DFT results

With LDA, we obtain for cubic lithium antimonide (+0.8% biaxial strain in the (001) plane) a mean electron mass of 0.38 m_e.
Measurements on KTaO3 (perovskite, Pm-3m) at ambient pressure find an electron mass of 0.8 m_e (density-of-states, Seebeck coefficient). With LDA, we obtain for cubic perovskite KTO (at 5 GPa) a mean electron mass of 0.37 m_e.
With PBEsol, we obtain for Ba2PI (R-3m) a mean electron mass of 0.44 m_e.
Calculations on CuAu-ordered GaAlN2 (P-4m2) with LAK yield a mean electron mass of 0.27 m_e.
Calculations on NaNCO (R3m) (at 7.5 GPa) with LDA yield a mean electron mass of 0.57 m_e.
Calculations on rock-salt BaSe (Fm-3m) with GLLB-SC yield a mean electron mass of 0.42 m_e.
In experiments on ZnS (F-43m) at ambient pressure, the electron mass is 0.2 m_e (infrared cyclotron resonance in pulsed fields). Calculations on zinc blende ZnS (F4̄3m) (at 3 GPa) with GLLB-SC yield a mean electron mass of 0.21 m_e.
With revPBE, we obtain for rock-salt SrSe (Fm-3m) (-2.4% uniaxial strain along [110], other dimensions held) (remark: doubtful) a mean electron mass of 0.40 m_e.
Measurements on CdF2 (Fm-3m) find an electron mass of 0.4 m_e. Calculations on fluorite cadmium(II) fluoride (Fm3̄m) with WC yield a mean electron mass of 0.37 m_e.
Calculations on indium(I) iodide (Cmcm) (at 2 GPa) with GLLB-SC yield a mean electron mass of 0.19 m_e.
With optB88-vdW, we obtain for HfSiC2 (P3m1) (+0.8% biaxial strain in the (0001) plane) a mean electron mass of 0.36 m_e.
Calculations on GeSi3 (P3m1) (+1.6% biaxial strain in the (0001) plane, other dimensions held) with WC (remark: doubtful) yield a mean electron mass of 0.12 m_e.